Cu3(CO3)2(OH)2 (P21/c): calculated and measured properties

### Formation energy
| source | value | notes |
|---|---|---|
| r2SCAN meta-GGA | -1.1 eV/atom | calculated |
| r²SCAN+U | -1.184 eV/atom | calculated |
| lab | -1632 kJ/mol, or -1.128 eV/atom | formation enthalpy, azurite, 298 K |
| lab | -1675.1 kJ/mol, or -1.1574 eV/atom | formation enthalpy, azurite, 298.15 K |
| lab | -1632.2 kJ/mol, or -1.1278 eV/atom | formation enthalpy, azurite, 298 K |

### Density
| source | value | notes |
|---|---|---|
| r²SCAN+U | 3.77 g/cm³ | calculated |
| r2SCAN meta-GGA | 3.76 g/cm³ | calculated |
| lab | 3.77 g/cm³ | azurite, specific gravity |

### Volume
| source | value | notes |
|---|---|---|
| r²SCAN+U | 10.13 Å³/atom | calculated |
| r2SCAN meta-GGA | 10.14 Å³/atom | calculated |
| lab | 10.11 Å³/atom | diffraction |

### Curie-Weiss temperature
| source | value | notes |
|---|---|---|
| r²SCAN+U | -11 K | calculated |
| lab | -10 K | monoclinic |